The (101) surface of ZrVAg (P4/nmm) (11.8 Å film) was studied in DFT (r2SCAN), where its surface energy σ equals 1.8 J/m².
Within hybrid DFT (HSE06), the (1 0 0) face of orthorhombic RbAgO2 (Cmcm, orthorhombic) (4.6 Å film) is found to have a calculated minimum direct band gap of 3.191 eV.
Within DFT-PBEsol, a hafnium-on-tantalum substitution (HfTa) in cubic TaCo7 (Fm-3m, cubic) (1 in 4) is found to have a density of states within about 0.4 eV of the Fermi energy of 1.203 states/eV per atom, a spin polarisation near the Fermi level of -42.35 %, a net μ_spin per cell of 34.43 μ_B and a maximum site-projected spin moment of 1.785 μ_B.
A neutral vacant platinum site (VPt) in cubic PtCuAl2 (Fm-3m, cubic) (32-atom cell, from the pure elements) was studied in TM, where its ΔEf equals 2.9 eV.
Within r2SCAN+rVV10, the (0 0 1) face of orthorhombic MnPt3Cu (Cmcm, orthorhombic) (7.7 Å film) (remark: not the ground state; doubtful: it includes the strain energy of another functional's geometry) is found to have a surface energy σ of 2.4 J/m².
Within DFT (r2SCAN), a neutral vacant arsenic site (VAs) (next to 2 Al and 2 Ga) in monoclinic GaAl5P4As2 (Cm, monoclinic) (36-atom cell) (remark: doubtful) is found to have a net μ_spin per cell of 0.499 μ_B and a maximum site-projected spin moment of 0.048 μ_B.
Within DFT-PBEsol, triclinic La2PtAuGe4 (P-1, triclinic) is found to have a V/N of 21 Å³ per atom.
Within MACE-MPA-0+D3(BJ) (machine-learned potential), a neutral Zr interstitial in HfZrTiPd4As4 (P1) (33-atom cell, from the pure elements) is found to have a ΔEf of -2.6 eV.
Within HISS+SOC, the (110) surface of Ba4P2O (Cmce) (16.2 Å film) is found to have a calculated energy band gap of 1.6 eV.
Within optB88-vdW, orthorhombic YPt5Pd2 (Pbam, orthorhombic) is found to have a density of states within about 0.4 eV of the Fermi energy of 1.059 states/eV per atom.
A chlorine-on-nitrogen substitution (ClN) in GaN (gallium mononitride) (12.5% Cl) was studied in HISS, where its calculated largest Eg near the Fermi energy equals 1.544 eV and its calculated occupied-unoccupied gap equals 1.066 eV. Experiment gives undoped GaN (wurtzite, P63mc) a band gap of 3.4 eV (optical).
A neutral vacant sulfur site (VS) (next to 4 Cd) in orthorhombic Cd3ZnS2Te2 (Pmm2, orthorhombic) (32-atom cell) was studied in hybrid DFT (HSE06), where its calculated largest Eg near the Fermi energy equals 1.866 eV and its calculated occupied-unoccupied gap equals 1.866 eV.